Calculated properties

Task: estimate the HSE06 hybrid DFT result for M′-samarium tantalate (remark: 4f levels left out).
Answer: calculated smallest direct gap 6.02 eV
Experimentally, SmTaO4 (C2/c) has an optical gap of 3.68 eV (diffuse reflectance).

Task: estimate the r2SCAN meta-GGA result for defect-spinel aluminum sulfide.
Answer: crystal density 2.68 g/cc, formation energy with respect to competing phases -67 meV atom⁻¹ and cohesive energy (E_coh) 4.45 eV/atom
In experiments on Al2S3 (P61), the cohesive energy is 4.59 eV per atom (heats of formation). In experiments on Al2S3 (wurtzite, P63mc), the density is 2.55 g/cm³.

Q: What does r2SCAN meta-GGA give for KNa2PO4 (space group Pmn21)?
A: The crystal density is 2.62 g/cc, the formation energy with respect to competing phases is 8 meV atom⁻¹ and the cohesive energy (E_coh) is 4.59 eV/atom.

Q: What does Boltzmann equation in r²SCAN+rVV10 give for zinc-blende AlAs (space group F-43m) (temperature: 300)?
A: The mean phonon thermal conductivity κ_ph at 300 K calculated using r2SCAN with van der Waals corrections is 100.5 W m-1 K-1, the lattice contribution to the thermal conductivity along the least conducting axis at 300 K, calculated by solving the BTE with the r²SCAN functional is 100.45 W m-1 K-1, the anisotropy factor κ_lat(max)/κ_lat(min) at T = 300 K from the BTE with the r2SCAN meta-GGA is 1.00, the ⟨Γ/ω⟩ (phonon BTE, r2SCAN, 300 K) is 0.30 % and the relative coherence contribution to the lattice thermal conductivity at 300 K (BTE, r2SCAN) is 0.00 %.
Experimentally, it has a thermal conductivity of 84 W/(m K) (bulk, approximate value).

Q: What does HSE06 hybrid DFT give for SrTi3O7 (space group P2_1/m, monoclinic) (wavelength: 193)?
A: The real part of the complex refractive index at 193 nm from HSE06 bands is 2.48 and the birefringence at 193 nm from the HSE06 band structure is 0.424.

Q: What does HSEsol give for CaSb2O4 (space group C2/m)?
A: The formation energy is -1.93 eV/atom.

Q: What does r²SCAN+U give for Ba2CuO3 (space group Immm, orthorhombic)?
A: The shear modulus G is 41 GPa and the elastic modulus is 107 GPa.

Q: What does r2SCAN meta-GGA give for Li2Cd3Te4 (space group P-43m, cubic)?
A: The high-frequency dielectric constant ε_∞ (r2SCAN) is 6.47.

Q: What does r2SCAN meta-GGA give for Zr8Ta3SbO26 (space group P1, triclinic)?
A: The shear modulus G is 80 GPa and the elastic modulus is 208 GPa.

Q: What does r2SCAN meta-GGA give for the (210) surface of Mn2NiBe (space group P4/nmm)?
A: The surface energy is 2.18 J/m².

Task: estimate the Boltzmann equation in PET-MAD, on a structure that the potential relaxed and DFT didn't result for PdSeS (space group Pca21) (temperature: 300).
Answer: off-diagonal share of the lattice thermal conductivity at 300 K in an MLIP-based BTE calculation 3.63 %, four-phonon scattering fraction for heat-carrying phonons at 300 K (BTE, MLIP) 12.1 %, phonon mean-free-path at a normalised accumulated thermal conductivity of 0.5 at 300 K (Peierls–Boltzmann equation, ML interatomic potential) 36.9 nm, aa component of the lattice thermal conductivity tensor at 300 K (phonon Boltzmann equation, ML interatomic potential) 0.41 W m-1 K-1, lattice thermal conductivity κ_b at 300 K from BTE calculations with an ML potential 8.76 W m-1 K-1 and c-axis phonon thermal conductivity κ_ph at T = 300 K (Boltzmann transport equation, MLFF) 9.99 W m-1 K-1

Task: estimate the r2SCAN meta-GGA result for LiTl2CrF6 (space group P-3m1, trigonal).
Answer: average volume per atom 14.1 Å3/atom

Task: estimate the r²SCAN+rVV10 result for the (010) surface of CuZn2Ga (space group Pmm2).
Answer: surface energy 0.69 J/m²

Q: What does r²SCAN+rVV10 give for Li2AgSb(111) (space group F-43m, cubic)?
A: The surface energy is 0.64 J/m².

Q: What does r2SCAN meta-GGA give for Ag2MgSnTe4 (space group I-42m)?
A: The formation energy is -0.38 eV/atom.

Q: What does r2SCAN meta-GGA give for TiTa4Fe6Sb5 (space group R3m)?
A: The calculated smallest direct gap is 0.32 eV.

Task: estimate the r2SCAN meta-GGA result for MgAlSiBAs4 (space group I-4).
Answer: calculated E_gap 1.15 eV

Q: What does HSE06 hybrid DFT give for Zr2MoN4 (space group Pnma, orthorhombic)?
A: The average volume per atom is 11.4 Å3/atom.

Task: estimate the G0W0 from r²SCAN (with r²SCAN's spin-orbit coupling added) result for stibiotantalite (TaSbO4).
Answer: calculated minimum direct band gap (G0W0+SOC) 4.69 eV and calculated energy of the minimum direct gap above E_g in G₀W₀ with SO coupling 0.04 eV

Task: estimate the r2SCAN meta-GGA result for ReP3 (space group Pnma, orthorhombic).
Answer: crystal density 7.47 g/cc, formation energy with respect to competing phases 13 meV atom⁻¹ and cohesive energy (E_coh) 4.80 eV/atom
When ReP3 (phase not stated) is measured, the density is 7.3 g/cm³ (pycnometer).

Q: What does a fit to the RPA's screening (on r²SCAN's bands) give for chalcopyrite cadmium silicon arsenide (space group I-42d, tetragonal)?
A: The screening wavenumber is 1.20 Å⁻¹.

Task: estimate the phonons alone in PBEsol, at 300 K result for Sc12C5S7 (space group C2/m, monoclinic).
Answer: 300 K mean free path of conduction electrons 13.6 nm

Task: estimate the DFT (PBEsol) result for MgNi3B2 (space group P6_222, hexagonal).
Answer: room-temperature resistivity 37.1 μΩ·cm

Task: estimate the r2SCAN meta-GGA result for Tm2O3 (space group R-3c) (temperature: 300).
Answer: c-axis phonon thermal conductivity κ_ph at T = 300 K (Boltzmann transport equation, r²SCAN meta-GGA) 14.37 W m-1 K-1
When Tm2O3 (Ia-3) is measured, the thermal conductivity is 9.64 W/(m K) (300 K).